GGA-PBE predicts that rhombohedral ErCo12B6 (space group #166) has an E_form of -0.35 eV/atom.
GGA-PBEsol gives Li2TaSbO6 (space group R3) a computed smallest direct gap of 3.517 eV.
SCAN gives Ti2IrPtSi4 (space group Pm) (-1.5% biaxial strain in the (100) plane) a volume of 13.8 Å³/atom.
Experiment gives unstrained HfS0.4Se1.6 (alloy, CdI2-type layered hexagonal, P-3m1) a band gap of 1.35 eV (300 K, optical absorption). GGA-PBEsol gives trigonal ordered HfS0.4Se1.6 (space group #164) (-1.5% (0001) biaxial strain) a computed VBM–CBM gap of 0.00 eV.
GGA-PBEsol predicts that tetragonal Na3Ag2 (space group #123) (under an applied pressure of 1 GPa) has a computed VBM–CBM gap of 0.00 eV.
GFN1-xTB (tight binding) gives trigonal Ga2AlPAs2 (space group #156) (ε_[0001] = +1.2%, uniaxial) a volume of 22.9 Å³/atom.
PET-OMAD-S (machine-learned potential) predicts that YScAl2N4 (space group Pmm2) (-1.5% uniaxial strain along [100]) has an energy relative to the unstrained structure of 3.371 meV/atom and an applied uniaxial stress (σ > 0 for tension) of -6.544 GPa.
rigid-ion Morse (force field) predicts that cubic calcium titanate (space group #221) has a ΔE relative to P4mm of 0.00 meV/atom.
GGA-PBEsol gives trigonal Hf3Nb3C4 (space group #156) (under an applied pressure of 4 GPa) a volume of 13.6 Å³/atom.
GGA-PBEsol predicts that PdTe2 (space group P-3m1) (-0.8% biaxial strain in the (0001) plane) has a strain along the (0001) plane normal of 0.915 %.
B3LYP predicts that tetragonal ordered PbHf0.5Ti0.5O3 (space group #99) (+2% (001) biaxial strain) has a computed smallest direct gap of 4.457 eV.
GGA-PBEsol predicts that cubic MnGa4 (space group #229) has a volume of 17.0 Å³/atom.
RPBE gives tetragonal TiTaMoCo9 (space group #99) a computed VBM–CBM gap of 0.00 eV.
When unstrained ZnIn2S4 (hexagonal layered, P63mc) is measured, the band gap is 2.29 eV (powder, UV-Vis diffuse reflectance). optB88-vdW predicts that hexagonal zinc indium sulfide (space group #186) (ε_[1-100] = -1%, uniaxial) (remark: doubtful: the gap is so narrow that the bands may be crossed or inverted) has a computed VBM–CBM gap of 0.10 eV.
In experiments on unstrained TlInS2 (P63/mmc), the volume is 23.63 Å³/atom (diffraction). MACE-MPA-0 (machine-learned potential) predicts that thallium indium disulfide-III (-1% (11-20) biaxial strain) has a volume of 24.4 Å³/atom.
PET-OMat-S (machine-learned potential) predicts that orthorhombic LaCoAl2 (space group #65) has a K0 of 64 GPa.
MACE-MPA-0 (machine-learned potential) predicts that Pb3HfZr2O9 (space group Cmmm) has a minimum optical phonon frequency ω_min at the Γ point (imaginary modes negative) of -119.1 cm-1.
MACE-MPA-0 (machine-learned potential) predicts that cubic Hf3VN4 (space group #221) has an isotropic aggregate VP of 6.094 km/s, a transverse elastic wave velocity in the polycrystal of 3.323 km/s and a θD^el of 494.0 K.
GGA-PBEsol gives trigonal YScAlN3 (space group #156) an elastic stiffness constant C33 of 428.9 GPa, an elastic stiffness constant C44 of 124.9 GPa, an isotropic Poisson ratio (VRH) of 0.248, an isotropic aggregate VP of 8.570 km/s, a transverse elastic wave velocity in the polycrystal of 4.960 km/s and a θD^el of 731.6 K.
HSE06@PBE gives orthorhombic ordered W0.5Mo0.5O3 (space group #74) a computed smallest direct gap of 1.799 eV.
r²SCAN predicts that orthorhombic HgGa2S4 (mercury thiogallate) (space group #40) (-1.2% (001) biaxial strain) has a maximum first-shell bond length around sulfur of 2.538 Å and a strain along the (001) plane normal of 1.350 %.
r²SCAN gives orthorhombic InAl5P2As4 (space group #25) (+1.2% (010) biaxial strain) an effective mass of electrons of 0.31 m0.
GGA-PBEsol predicts that Ga5AlP6 (space group P3m1) (+4.5% shear strain between [0001] and [1-100]) has a mean nearest-neighbour distance of 2.349 Å, a shortest Al–neighbor distance in the first coordination shell of 2.352 Å and a maximum first-shell bond length around aluminum of 2.374 Å.
PET-MAD-S 1.6+D3(BJ) (machine-learned potential) gives rhombohedral InGa6As7 (space group #160) an E_form of -0.42 eV/atom.
GGA-PBE predicts that hexagonal CaMnS3 (space group #186) (cell parameters taken from SrMnS3) has a computed VBM–CBM gap of 0.00 eV.
GGA-PBE gives rhombohedral ordered In0.5GaAl0.5O3 (space group #146) (+1% (0001) biaxial strain) a volume of 10.6 Å³/atom.
PET-OMAD-S (machine-learned potential) predicts that orthorhombic YVAl6 (space group #63) (Amm2 ordering, 100% unlike pairs) has a K0 of 90 GPa.
GFN1-xTB (tight binding) predicts that rhombohedral ordered AlP0.5As0.5 (space group #160) has a minimum optical phonon frequency ω_min at the Γ point (imaginary modes negative) of 66.56 cm-1.
GW (G₀W₀@LDA) gives cubic barium chloride a computed smallest direct gap of 8.007 eV.
GGA-PBE predicts that monoclinic Ru3Te5Se (space group #8) has a mass density of 7.993 g/cm³, a mean nearest-neighbour distance of 2.602 Å, a cell parameter a of 19.64 Å, a b lattice parameter of 4.044 Å, a cell parameter along the c axis of 5.362 Å and a lattice parameter β (conventional cell) of 95.52 °.
GFN1-xTB (tight binding) predicts that TaW2MoSe8 (space group Pmm2) has a minimum optical phonon frequency ω_min at the Γ point (imaginary modes negative) of 19.14 cm-1.
In experiments on unstrained FePO4 (P3121), the volume is 13.62 Å³/atom (173 K, diffraction). PET-OMat-S (machine-learned potential) gives FePO4 (space group Cmcm) (-2% biaxial strain in the (001) plane) a volume of 11.0 Å³/atom.